Calculations on YZnNa3Se4 [P-43m] with DFT-r2SCAN yield an atomic volume of 27.7 Å³ per atom.

Calculations on TiIrCo2Si4 [Pm] with DFT-PBEsol yield an atomic volume of 12.3 Å³ per atom.

Calculations on Ni2Pt [C2/m] with MACE-MPA-0 (machine-learned potential) yield an atomic volume of 12.7 Å³ per atom.

With DFT-r2SCAN, we obtain for ordered TiMoGe1.5Si2.5 [Amm2] an atomic volume of 14.3 Å³ per atom.

With DFT-PBE, we obtain for BiRbTe2 [P6_3/mmc] an atomic volume of 40.4 Å³ per atom.

With DFT-PBE, we obtain for Ni8CoFe2Mn [Pmm2] an atomic volume of 11.2 Å³ per atom.

With DFT-PBE, we obtain for CdF2 [P4_2/mnm] an atomic volume of 16.1 Å³ per atom. Measurements on CdF2 (Fm-3m) find a volume of 13.03 Å³/atom (diffraction).

With SevenNet-l3i5 (machine-learned potential), we obtain for HgCuAgI4 [P222] an atomic volume of 37.8 Å³ per atom.